Calculated properties

Compound & Space group & System & Theory & Volume [Å³ per atom] & experimental value \\
\hline
lithium fluoride (LiF) & - & - & DFT (PBE) & 8.6 & volume 8.17 Å³/atom (diffraction) \\
NiAs-type PdTe & - & +0.75% biaxial strain in the (0001) plane & r2SCAN meta-GGA & 21.9 & unstrained PdTe (P63/mmc): volume 21.17 Å³/atom (diffraction) \\
sudburyite (PdSb) & - & +2% biaxial strain in the (0001) plane & DFT (PBEsol) & 20.6 & unstrained PdSb (P63/mmc): volume 20.10 Å³/atom (diffraction) \\
TiSiC2 & P3m1 & +2% uniaxial strain along [1-100] & r2SCAN meta-GGA & 11.8 & - \\
titanium nitride (TiN) & - & +2% uniaxial strain along [111] & DFT (PBEsol) & 9.4 & unstrained TiN (Fm-3m): volume 9.51 Å³/atom (diffraction) \\
CuAu-ordered Ga$_{0.5}$Al$_{0.5}$N & P$\bar{4}$m2, no. 115 & - & DFT (PBE) & 11.2 & - \\
WMoCSi & P3m1 & - & DFT (PBE) & 12.7 & - \\
gamma-TiAl & P4/mmm & at 4 GPa & DFT (PBE) & 15.7 & - \\
AlB$_2$P$_2$As & I$\bar{4}$m2, no. 119 & +0.5% uniaxial strain along [001] & r2SCAN+D4 & 15.0 & - \\
LaNi2P2 & I4/mmm & - & DFT (PBEsol) & 14.9 & volume 15.47 Å³/atom (diffraction) \\
α-Sc & - & at 1.5 GPa & DFT (PBEsol) & 23.1 & Sc (P63/mmc) at ambient pressure: volume 24.81 Å³/atom (diffraction) \\
rock-salt CdTe & Fm-3m & - & DFT (PBEsol) & 26.8 & CdTe (F-43m): volume 34.01 Å³/atom (diffraction) \\